ScAu6Zn [C2/m], C2/m order
functional: MACE-MPA-0 (machine-learned potential)
volume: 17.8 Å³/atom

Mo3Te4 [R-3], -1% uniaxial strain along [0001]
functional: r2SCAN meta-GGA
volume: 26.4 Å³/atom
experimental value: unstrained Mo3Te4 (R-3): volume = 24.94 Å³/atom (293 K, diffraction)

Ruddlesden-Popper Ba2SnO4 [I4/mmm], +2% uniaxial strain along [110]
functional: rigid-ion Morse (force field)
volume: 16.5 Å³/atom
experimental value: unstrained Ba2SnO4 (I4/mmm): volume = 16.17 Å³/atom (diffraction)

rhombohedral Ca4As2HBr [R3m], R3m order with 20% unlike pairs
functional: DFT (PBEsol)
volume: 24.9 Å³/atom

β-tin Si [I41/amd]
functional: DFT (PBEsol)
volume: 15.0 Å³/atom
experimental value: Si (Fd-3m): volume = 20.02 Å³/atom (300 K, diffraction)

tetragonal In3PBi2 [P4/mmm]
functional: DFT (PBEsol)
volume: 25.2 Å³/atom

orthorhombic CrV2Si6 [C222]
functional: BEEF-vdW
volume: 12.4 Å³/atom

orthorhombic MoTi2Ge2Si4 [C222]
functional: DFT (PBEsol)
volume: 14.1 Å³/atom

orthorhombic Cd3SnSe4 [Fmmm]
functional: DFT (PBEsol)
volume: 23.2 Å³/atom

monoclinic Hg5SnSeTe5 [Pm]
functional: PET-OMat-S (machine-learned potential)
volume: 31.2 Å³/atom

rhombohedral In2Zn2S5 [R3m], -1.5% biaxial strain in the (11-20) plane
functional: HSE06+D3
volume: 21.5 Å³/atom
experimental value: unstrained In2Zn2S5 (R3m): volume = 22.00 Å³/atom (diffraction)

monoclinic Cu2PtAg [P2/c], -1% biaxial strain in the (001) plane
functional: PET-MAD-S 1.6 (machine-learned potential)
volume: 13.9 Å³/atom

rhombohedral TlScK2Cl6 [R3], R3 order with 30% unlike pairs
functional: HSE06 hybrid DFT
volume: 32.1 Å³/atom

B2 CoFe [Pm-3m]
functional: PET-OMat-S (machine-learned potential)
volume: 11.5 Å³/atom
experimental value: volume = 11.66 Å³/atom (diffraction)

MgZn3Hg2Te6 [C2], +1.6% biaxial strain in the (001) plane
functional: HSE06 hybrid DFT
volume: 32.1 Å³/atom

monoclinic K2Na4I5Cl [C2/m]
functional: r2SCAN meta-GGA
volume: 35.1 Å³/atom